Benchmark for C6H8NNaO5 (Ima2)

### Volume
| source | value | notes |
|---|---|---|
| r²SCAN+rVV10 | 9.96 Å³/atom | calculated |
| experiment | 10.38 Å³/atom | 293 K, diffraction |